DFT results

crystal & space group & case & method & remark & result & lab value \\
\hline
CaZnBr2 & R-3m & - & r2SCAN & - & E_form -1.47 eV atom⁻¹ & - \\
tetragonal rutile tin(IV) oxide & - & [110] axis strained uniaxially by -0.8% & rigid-ion Morse (force field) & without LO-TO splitting & ω_max(Γ) 867 cm^-1 & unstrained SnO2 (rutile, P42/mnm): highest zone-centre phonon = 779.2 cm⁻¹ (powder, Raman) \\
cubic RhRuMgSi & F4̄3m, cubic & - & PBEsol & - & lowest zone-center optical phonon frequency (negative if imaginary) 207.2 cm^-1; λ_ep 0.132; mean free path of electrons at 300 K 31.50 nm & - \\
rhombohedral Al₂Ga₂In₃Sb₇ & R3m, rhombohedral & - & PBE0 & - & calculated energy gap 0.97 eV & - \\
hexagonal GaZr₂C & P6₃/mmc, hexagonal & - & PET-OMat-S (machine-learned potential) & without LO-TO splitting & ω_max(Γ) 556 cm^-1 & - \\
orthorhombic AlIn₂BAs₄ & Amm2, orthorhombic & under biaxial strain of +1.5% in the (001) plane & r2SCAN & without LO-TO splitting & ω_max(Γ) 510 cm^-1 & - \\
monoclinic In₂GaP₂Bi & Cm, monoclinic & - & PET-OMat-S (machine-learned potential) & - & cell volume per atom 28.2 Å^3/atom & - \\
tetragonal CdRbF₂Cl & P4mm, tetragonal & - & r2SCAN & - & cell volume per atom 22.7 Å^3/atom & - \\
tetragonal SnGeS₄ & I4̄, tetragonal & under biaxial strain of +4.5% in the (100) plane & PET-OMAD-S (machine-learned potential) & - & strain energy per atom 12.26 meV atom⁻¹; average of the two in-plane principal stresses (tension taken as positive) 1.607 GPa & - \\
Rh3AsP & I212121 & +2.4% biaxial strain in the (100) plane, other dimensions held & r2SCAN & - & calculated energy gap 0.00 eV & - \\
ZrSn2Se6 & P-3m1 & - & rVV10 & - & B_0 34 GPa & - \\
SeTe2 & P1 & +1% biaxial strain in the (001) plane & HSE06+D3 & - & unit cell dimension a 4.566 angstrom; unit cell dimension b 7.177 angstrom; c-axis lattice parameter 7.102 angstrom; D_calc 5.562 g/cc; ⟨d_NN⟩ 2.613 angstrom; shortest center-to-vertex distance in the Se coordination polyhedron 2.576 angstrom & - \\
rhombohedral ZnHg₃MgTe₅ & R3m, rhombohedral & - & PET-OMAD-S (machine-learned potential) & - & isotropic shear modulus μ (Hill approximation) 12.34 GPa; VRH Young's modulus 33.66 GPa; second-order elastic constant C11 62.46 GPa; second-order elastic constant C12 34.21 GPa; second-order elastic constant C13 27.13 GPa; second-order elastic constant C33 67.90 GPa & - \\
orthorhombic Pb₂CdS₃ & Immm, orthorhombic & - & MACE-MPA-0 (machine-learned potential) & - & lowest zone-center optical phonon frequency (negative if imaginary) -56.26 cm^-1 & - \\
rock salt zinc monoxide & Fm3̄m, cubic & - & HISS & - & calculated energy gap 3.81 eV & ZnO (adamantine, P63mc): band gap = 3.3 eV (300 K) \\
orthorhombic AgCOBr & Pmn2₁, orthorhombic & - & HSE06+D3 & - & calculated direct gap E_g,dir 4.257 eV & - \\
Hf3Cu & P4/mmm & - & HSE06 & - & B_0 113 GPa & - \\
orthorhombic Hf₂CaBaO₆ & Imm2, orthorhombic & - & PBEsol & - & calculated direct gap E_g,dir 4.023 eV & - \\
Mg2Pb3S5 & R-3m & - & HSE06 & - & E_form -0.91 eV atom⁻¹ & - \\
CaAuNiGe2 & I-4m2 & - & HSE06 & - & lowest zone-center optical phonon frequency (negative if imaginary) 27.26 cm^-1 & - \\
rhombohedral BaSrAsCl & R3m, rhombohedral & - & PBEsol & - & cell volume per atom 32.6 Å^3/atom & - \\
pyrite-type SiN₂ & - & - & PET-OMAD-S (machine-learned potential) & - & B_0 339 GPa & bulk modulus = 354 GPa \\
orthorhombic TiZrLa₂Ge₂ & Immm, orthorhombic & - & PET-OMat-S (machine-learned potential) & - & E_form -0.62 eV atom⁻¹ & - \\
hexagonal Al₂In₃Ta₃ & P6̄2m, hexagonal & - & LDA & - & density of states within about 0.2 eV of the Fermi energy 0.484 states/eV per atom & - \\